Calculated properties

GGA-PBEsol predicts that SrCaNb2O6 (Fm-3m) (remark: without LO-TO splitting) has a highest optical phonon frequency at Γ of 792 cm-1.

PW91 predicts that TaNbRu6 (P4/mmm) (-1.5% uniaxial strain along [100]) has an electronic density of states near the Fermi level (within about 0.2 eV) of 1.165 states/eV per atom.

DFT-LDA gives trigonal Ge₂SbAuTe₅ (P3m1) an electronic density of states near the Fermi level (within about 0.2 eV) of 0.586 states/eV per atom.

GGA-PBEsol gives greenockite (cadmium monosulfide) (+2% uniaxial strain along [11-20]) an average lateral strain of -0.746 %.

GGA-PBEsol predicts that beta-NaFeO2-type zinc germanium dinitride (+3% biaxial strain in the (001) plane, other dimensions held) has a total energy per atom referenced to zero strain of 24.41 meV/atom.

AM05 gives tetragonal tungstia (WO₃) (P4̄2₁m) (-1.5% biaxial strain in the (001) plane) a calculated min. direct gap of 0.805 eV. Experiment gives unstrained WO3 (P21/c) a smallest direct gap of 3.5 eV (direct optical gap, photoelectrochemical).

HSE06@PBE predicts that Mg2ZnO3 (P-3m1) (-1% biaxial strain in the (0001) plane) has a calculated min. direct gap of 5.475 eV.

PET-OMat-S (machine-learned potential) predicts that hexagonal WZrC₂ (P6̄m2) (+1% biaxial strain in the (0001) plane) has a volume of 12 Å³ per atom.

r²SCAN gives orthorhombic AlIn₃Sc₂N₆ (Fmmm) (+2.25% shear strain between [010] and [001]) an average nearest-neighbor distance of 2.191 angstrom, a shortest In–neighbor distance in the first coordination shell of 2.259 angstrom and a longest In–X distance (X = first-shell neighbor) of 2.284 angstrom.

PET-MAD-S 1.6 (machine-learned potential) predicts that SrLa2P2Cl2 (Cc) has a Hill-averaged shear modulus G_H of 21.27 GPa, a polycrystalline Young's modulus (Hill) of 54.36 GPa, a Poisson's ratio from the Hill-averaged bulk and shear moduli of 0.278, a longitudinal sound speed in the polycrystalline material of 3.958 km/s, a transverse sound velocity v_t of the polycrystalline aggregate of 2.196 km/s and a Debye characteristic temperature from elastic data of 243.3 K.

GGA-PBEsol gives orthorhombic CsGeClI₂ (Pmmm) a calculated min. direct gap of 1.859 eV.

GGA-PBEsol gives zinc-blende CdTe (F-43m) (+1% uniaxial strain along [111]) a volume of 34 Å³ per atom. Measurements on unstrained CdTe (F-43m) find a volume of 34.01 Å³/atom (diffraction).

HSE gives a sheet of MoZrTaS6 a magnetization M of 0.3 μB/atom.

GGA-PBEsol gives rhombohedral CoRuSi₄ (R3̄m) a formation energy per atom of -0.4 eV per atom.

GGA-PBEsol gives BeCo (Pm-3m) (remark: without LO-TO splitting) a highest optical phonon frequency at Γ of 544 cm-1.

PET-OMat-S (machine-learned potential) predicts that V2TaCrC4 (C2/m) (remark: without LO-TO splitting) has a highest optical phonon frequency at Γ of 738 cm-1.

r²SCAN+D3(BJ) gives monoclinic TiSiP₂I₂ (Pm) an a-axis length of 6.506 angstrom, a unit-cell parameter b of 3.567 angstrom, a lattice parameter c of 6.819 angstrom, a theoretical density of 4.112 g/cc, an average nearest-neighbor distance of 2.452 angstrom and an angle between the a and c axes of the conventional cell of 91.89 deg.

GGA-PBEsol gives monoclinic cadmium hafnate (CdHfO₃) (C2/m) a formation energy per atom of -2.5 eV per atom.

GGA-PBEsol predicts that SrRuO3 (Imma) (remark: doubtful: it includes the strain energy of another functional's geometry) has a formation energy per atom of -1.9 eV per atom.

GFN1-xTB (tight binding) predicts that monoclinic SnSi₇C₈ (Cm) (-3% uniaxial strain along [001]) (remark: doubtful) has an electron effective mass of 0.61 m0.

GGA-PBEsol gives WGeSi (Cm) (+1% uniaxial strain along [010]) an electronic density of states near the Fermi level (within about 0.2 eV) of 0.145 states/eV per atom.

HSE06@PBE predicts that Ga3Al5N8 (Cm) has a calculated E_gap of 4.6 eV.

SevenNet-0 (machine-learned potential) gives hexagonal Pt₆Ge₂Si (P6̄2m) (+2% uniaxial strain along [1-100]) a total energy per atom referenced to zero strain of -0.353 meV/atom and a σ_uniaxial (tensile > 0) of 0.344 GPa.

RPBE predicts that tetragonal TiZrLi₄Si₂O₁₀ (P4mm) (+1.2% biaxial strain in the (001) plane) has an electron effective mass of 2.12 m0.

GGA-PBE gives rhombohedral germanium(II) telluride (remark: without LO-TO splitting) a highest optical phonon frequency at Γ of 137 cm-1. In experiments on it, the highest zone-centre phonon is 140 cm⁻¹ (rhombohedral, A1 mode, Raman).

r²SCAN predicts that trigonal As₃Ga₃N₄Sb₂ (P3m1) has an electronic density of states near the Fermi level (within about 0.4 eV) of 0.314 states/eV per atom.

HSE06@PBE predicts that hexagonal magnesium telluride (MgTe) (P6₃mc) (at 3 GPa) has a calculated min. direct gap of 3.476 eV. Experimentally, MgTe (F-43m) at ambient pressure has a band gap of 3.6 eV.

GGA-PBEsol predicts that Heusler AlFe₂Mn (Fm3̄m) (+2.4% uniaxial strain along [110]) (remark: not the ground state) has a magnetization M of 0.5 μB/atom. Experiment gives unstrained AlFe2Mn (Fm-3m) a saturation moment per atom of 0.395 μB (magnetization).

GGA-PBE gives Co3NiSi8 (R-3m) (-0.5% uniaxial strain along [11-20]) a volume of 13 Å³ per atom.

SevenNet-0+D3(BJ) (machine-learned potential) predicts that monoclinic NbGaLu₄O₁₀ (Cc) has a formation energy per atom of -3.2 eV per atom.

GW (G0W0@LDA) gives BaHI (P4/nmm) (+1.12% shear strain between [100] and [001]) a calculated min. direct gap of 3.795 eV.

MACE-MPA-0 (machine-learned potential) gives hexagonal TaSiC₂ (P6₃mc) (+4.5% uniaxial strain along [1-100]) a volume of 13 Å³ per atom.